Calculated properties

r2SCAN run on potassium trisulfide in Cmc2₁, #36 finished: high-frequency dielectric constant ε_∞ = 3.87
HSE06 run on RbVMoO6 in P1 finished: high-frequency dielectric constant ε_∞ = 3.89, min. optical phonon freq. (Γ point) = 39 1/cm, top of the phonon spectrum at Γ with the LO–TO correction applied = 1024 1/cm, largest principal Born effective charge of Mo = 9.82 e, largest principal refractive index = 2.03
r2SCAN+rVV10 run on Ge11Si3 in R3 finished: conduction-band density of states effective mass = 1.22 m_e, electron effective mass in the lightest direction = 0.23 m_e, largest principal value of the conduction-band effective mass tensor = 0.25 m_e, energy separation to the next conduction band at the CBM = 0.73 eV, valence-band DOS effective mass = 0.85 m_e, hole effective mass in the lightest direction = 0.24 m_e
r2SCAN+rVV10, from the Fermi surface run on BaTc₃As₃ in P6₃/m, #176 finished: mean intraband plasma frequency = 2.53 eV
r2SCAN, harmonic run on ScPdSn in P6̄2c, #190, element: Sn finished: square root of the one-axis MSD of tin atoms at 298 K calculated with the r²SCAN functional = 0.086 Å
r2SCAN run on diiron nitride in P1̄, #2 finished: formation energy from the elements = -0.02 eV per atom [measured: Fe2N (Pbcn): formation enthalpy -34.01 kJ/mol (powder, 298 K, oxide-melt solution calorimetry)]
HSE06 run on Na2SO3 in P-3 finished: computed minimum direct band gap = 6.73 eV
r2SCAN with spin-orbit coupling run on Li2HgGeSe4 in I-42m finished: valence-band-edge valley splitting calculated with r²SCAN = 0.000 meV
HSE06 run on tin dioxide in C2/m, #12 finished: computed energy band gap = 3.10 eV [measured: SnO2 (rutile, P42/mnm): band gap 3.7 eV (0 K)]
LDA run on CsAu₂F₇ in Cc, #9 finished: crystallographic density D_x = 6.52 g/cc
r2SCAN+rVV10 run on Rb₂SiSb₂ in Ibam, #72 finished: crystallographic density D_x = 3.82 g/cc, energy above the convex hull of competing phases = 47 meV atom⁻¹, E_coh per atom = 2.82 eV per atom
r2SCAN+rVV10 run on KAgMgTe₂ in I4̄m2, #119 finished: magnetization M = 0.00 μ_B/atom
PBEsol run on PdPtSn₂ in P3̄m1, #164 finished: phonon-limited resistivity along the most conductive direction at 300 K = 6.83 micro-ohm cm, ρ_max/ρ_min over crystal directions = 2.64, phonon-limited electrical resistivity at 77 K from the Ziman formula = 1.77 micro-ohm cm, temperature coefficient of the phonon-limited resistivity at 300 K = 0.35 % per K, Drude relaxation time at 300 K = 11.1 fs, Drude plasma frequency ω_p from PBEsol = 7.14 eV
r2SCAN run on Pd₂Be₁₁ in R3m, #160 finished: magnetization M = 0.00 μ_B/atom
PBEsol with the coupling to phonons run on Tc₂AlSi₂ in I4/mmm, #139 finished: linear specific heat coefficient = 18.94 mJ/(mol K²)
PBEsol, at 300 K with vibrations run on Zr5Si3C in P63/mcm finished: atomic volume at 300 K with phonon contributions (PBEsol) = 16.97 Å3/atom